| Formula | Symmetry | Case | experiment | Theory | Remark | Result |
|---|---|---|---|---|---|---|
| ordered Cd0.6Zn0.4Se0.2Te0.8(100) slab | I-4m2 | 4.4 Å thick film | - | HSE06 | - | ⟨dNN⟩ 2.623 angstrom; film thickness measured between the outermost atomic centers 2.997 angstrom; shortest interatomic distance d_min 2.376 angstrom |
| YCuS2 | Pnma | - | volume 21.06 Å³/atom (diffraction) | GGA-PBEsol | - | mean atomic volume 20 Å^3/atom |
| Ni2Sn3 | - | slab cut parallel to the (0001) plane, around 11 angstroms thick, outermost nickel swapped out for palladium | - | HSE12 | - | mean density of states in a window of roughly ±0.2 eV centred on EF 0.389 states/eV per atom |
| HfZrCS(11-20) slab | R3m | 5.0 Å thick film | - | r²SCAN | - | mean density of states in a window of roughly ±0.2 eV centred on EF 0.413 states/eV per atom |
| MgPb2S3(10-10) slab | P-3m1 | 13.8 Å thick film | - | HSE06 | - | ⟨dNN⟩ 2.658 angstrom; film thickness measured between the outermost atomic centers 12.99 angstrom; shortest interatomic distance d_min 2.511 angstrom |
| RhZn2Al6(10-10) slab | P-62m | 18.4 Å thick film | - | GGA-PBEsol | - | E_surf 1.0 J/m2 |
| Au6Ag5Ge | C2/m | (010) surface, 8.6 Å film | - | HSE12s | - | work function φ 4.3 eV |
| Mg3Pd2Ag3(10-10) slab | P-62m | 6.3 Å thick film | - | r2SCAN+SOC | - | computed E_gap 0.0 eV |
| Ti2NbCo | - | (110) film, about 8 Å thick (on the ordered crystal's own axes), with Ir for the outermost Co | - | LDA | - | work function φ 3.9 eV |
| GaBN2(11-20) slab | P3m1 | 5.7 Å thick film | - | GGA-PBEsol | - | E_surf 0.4 J/m2 |
| Cd7Se3Te4 | R3m | S substituting for Te (site 1 of 4), 1 in 12 | - | MS1 | doubtful: it includes the strain energy of another functional's geometry | substitution energy -0.3 eV |
| SrIn2SnO6 | R-3 | (11-20) surface, 8.3 Å film | - | GGA-PBEsol | - | VBM depth below vacuum 6.5 eV |
| Rb3SbF6 | R3 | Cl dopant on a F site (ClF) (site 1 of 2), 1 out of 24 | - | HSE06 | - | computed largest energy gap near the Fermi level 5.367 eV; computed HOMO-LUMO gap 5.367 eV |
| BaMnPtO6 | P312 | - | - | r²SCAN | - | maximum local spin moment 2.391 μB |
| ordered Cd0.5Zn0.5Se0.5Te0.5(010) slab | Cc | 12.9 Å thick film | - | PET-OMAD-S (machine-learned potential) | - | E_surf 0.3 J/m2 |
| Na2CrF4 | P21/c | - | - | r²SCAN | - | maximum local spin moment 3.270 μB |
| BaAg2Bi2(100) slab | P4/nmm | 7.4 Å thick film | - | HSE12s | doubtful: it includes the strain energy of another functional's geometry | E_surf 0.5 J/m2 |
| Rb2TeO2F4 | I4/m | neutral F vacancy, 36-atom cell | - | optB88-vdW | - | total magnetic moment per cell 1 μB; maximum local spin moment 0.267 μB |
| MoP | P3m1 | La dopant on a Mo site (LaMo), 1 out of 18 | - | HSE06 | doubtful | substitution energy 2.9 eV |
| BeAg2GeSe4 | I-4 | S substituting for Se, 1 in 16 | - | GGA-PBEsol | - | substitution energy -0.3 eV |
| AuSn5P4 | I4/mmm | - | - | BEEF-vdW | doubtful: it includes the strain energy of another functional's geometry | enthalpy of formation 0.0 eV per atom |
| SrPd4Si2 | P42/mnm | (001) surface, 9.4 Å film | - | GGA-PBEsol | - | E_surf 1.6 J/m2 |
| Zr4Zn2S(100) slab | C2/m | 13.3 Å thick film | - | vdW-DF3-opt2 | - | work function φ 3.9 eV |
| NbCrN | P4/nmm | - | - | PBEsol+DMFT | - | maximum dynamically screened moment of a d shell in the paramagnetic state 0.125 μB; largest instantaneous d-shell magnetic moment 1.915 μB |
| CsFeF3 | Pm-3m | neutral H interstitial defect (H(i)), simulation box of 35 atoms | - | HISS | - | total magnetic moment per cell 29 μB; maximum local spin moment 3.637 μB |
| Fe2Co3(0001) slab | R-3m | 10.1 Å thick film | - | optPBE-vdW | not the ground state | work function φ 5.3 eV |
| YRuAl11 | P-1 | - | - | mBEEF | - | mean density of states in a window of roughly ±0.4 eV centred on EF 0.389 states/eV per atom |
| LaIr2GaGe(100) slab | P4/nmm | 12.6 Å thick film | - | GGA-PBEsol | - | mean density of states in a window of roughly ±0.2 eV centred on EF 0.559 states/eV per atom |
| Hg2Zn4S3Se3 | P1 | Cl dopant on a S site (ClS) (site 2 of 3), 1 out of 6 | - | r2SCAN+SOC | doubtful: it includes the strain energy of another functional's geometry | substitution energy 0.6 eV |
| RuRhAl12 | Amm2 | neutral B interstitial defect (B(i)), simulation box of 28 atoms | - | HISS | - | mean density of states in a window of roughly ±0.4 eV centred on EF 0.241 states/eV per atom |
| TaPt2 | I4/mmm | - | - | GGA-PBEsol | - | enthalpy of formation -0.7 eV per atom |
| ordered Ga2Se1.5Te1.5(010) slab | Cm | 4.0 Å thick film | - | HSE06 | - | E_surf 0.2 J/m2 |